Calculated properties

PET-OMat-S (machine-learned potential) predicts that chalcopyrite-type LiPN2 (external pressure of 20 GPa) has an average volume per atom of 8.4 Å³/atom. Experiment gives LiPN2 (I-42d) at ambient pressure a volume of 9.31 Å³/atom (diffraction).
TPSS predicts that magnesite (MgCO3) in R-3c, rhombohedral ((0001) biaxial strain, ε = +1%) has an average volume per atom of 9.6 Å³/atom. Experimentally, unstrained MgCO3 (R-3c) has a volume of 9.29 Å³/atom (diffraction).
EAM (force field) gives body-centered cubic V (external pressure of 3 GPa) an average volume per atom of 13.7 Å³/atom. Experimentally, V (Im-3m) at ambient pressure has a volume of 13.94 Å³/atom (diffraction).
PET-OMat-S+D3(BJ) (machine-learned potential) gives ZnAl2O4 spinel in Fd-3m, cubic an average volume per atom of 9.6 Å³/atom. Measurements on it find a volume of 9.46 Å³/atom (diffraction).
r2SCAN predicts that antifluorite Li2Se in Fm-3m, cubic has an average volume per atom of 18.1 Å³/atom. Measurements on it find a volume of 18.05 Å³/atom (diffraction).
r2SCAN predicts that CuAg3Br4 in Pm-3m, cubic has an average volume per atom of 23.1 Å³/atom.
PBEsol predicts that Ni2AgIn in Fm-3m, cubic has an average volume per atom of 14.0 Å³/atom.
AM05 predicts that cristobalite-type BAsO4 has an average volume per atom of 11.8 Å³/atom. In the lab, BAsO4 (I-4) shows a volume of 11.26 Å³/atom (diffraction).
MS2 predicts that SnS2 in I-42d, tetragonal has an average volume per atom of 28.9 Å³/atom.
PET-OMat-S (machine-learned potential) predicts that β-CoAl (external pressure of 10 GPa) has an average volume per atom of 11.0 Å³/atom.
PBE predicts that cooperite (PtS) ((001) biaxial strain, ε = -3%) has an average volume per atom of 18.3 Å³/atom. Experiment gives unstrained PtS (P42/mmc) a volume of 18.36 Å³/atom (diffraction).
LDA gives AlAs (-1.5% [110] uniaxial strain) an average volume per atom of 22.2 Å³/atom. As measured, unstrained AlAs (F-43m) has a volume of 22.67 Å³/atom (diffraction).
r2SCAN gives cubic NbC (-1.2% [110] uniaxial strain) an average volume per atom of 11.2 Å³/atom. As measured, unstrained NbC (Fm-3m) has a volume of 11.16 Å³/atom (diffraction).
MACE-MPA-0 (machine-learned potential) predicts that PtRu3 in P-6m2, hexagonal has an average volume per atom of 14.3 Å³/atom.
PBE predicts that TiRhIrAl in P4mm, tetragonal has an average volume per atom of 14.5 Å³/atom.
PBE predicts that ZrRuPtSi2 in I-4m2 has an average volume per atom of 15.8 Å³/atom.
r2SCAN predicts that MgGeP2 in P3m1, trigonal has an average volume per atom of 22.5 Å³/atom.
revPBE gives hexagonal diamond Si in P63/mmc, hexagonal (external pressure of 4 GPa) an average volume per atom of 19.9 Å³/atom. In the lab, Si (Fd-3m) at ambient pressure shows a volume of 20.02 Å³/atom (diffraction).
PET-OMAD-S (machine-learned potential) gives NbSb2 in C2/m, monoclinic an average volume per atom of 22.2 Å³/atom. In experiments on it, the volume is 22.25 Å³/atom (130 K, diffraction).
PET-OMAD-S (machine-learned potential) predicts that Mg3SbAs in C2/m, monoclinic has an average volume per atom of 23.4 Å³/atom.
LDA predicts that NbRu2Ta in Fm-3m, cubic has an average volume per atom of 15.1 Å³/atom.
PBE predicts that TiSiC2 in P3m1, trigonal (-1% [1-100] uniaxial strain) has an average volume per atom of 11.9 Å³/atom.
PBEsol gives wurtzite CdTe in P63mc, hexagonal (external pressure of 4.5 GPa) an average volume per atom of 31.3 Å³/atom. When CdTe (F-43m) at ambient pressure is measured, the volume is 34.01 Å³/atom (diffraction).
PBEsol gives xenotime-type LuAsO4 an average volume per atom of 12.7 Å³/atom. Experimentally, it has a volume of 12.53 Å³/atom (diffraction).
PBE gives bcc Li (starting from a body-centered cubic lattice) an average volume per atom of 20.4 Å³/atom. In experiments on it, the volume is 21.05 Å³/atom (20 K, diffraction).
r2SCAN predicts that TiWC in P3m1, trigonal has an average volume per atom of 12.5 Å³/atom.
PBE gives CsCl-type RuAl an average volume per atom of 13.5 Å³/atom. As measured, it has a volume of 13.39 Å³/atom (diffraction).
revTPSS gives AlBAs2 in P-4m2, tetragonal an average volume per atom of 18.1 Å³/atom.
PET-OMAD-S (machine-learned potential) predicts that GaAl2As3 in I-4m2, tetragonal has an average volume per atom of 22.9 Å³/atom.
PBEsol predicts that B2 ZrRu in Pm-3m, cubic (external pressure of 6 GPa) has an average volume per atom of 16.4 Å³/atom. Measurements on ZrRu (Pm-3m) at ambient pressure find a volume of 17.21 Å³/atom (diffraction).
SCAN predicts that RbN3 in P4/mmm, tetragonal (external pressure of 8 GPa) has an average volume per atom of 15.4 Å³/atom.
rev-vdW-DF2 predicts that Na2HgO2 in I4/mmm, tetragonal (external pressure of 5 GPa) has an average volume per atom of 14.2 Å³/atom. Measurements on Na2HgO2 (I4/mmm) at ambient pressure find a volume of 15.49 Å³/atom (diffraction).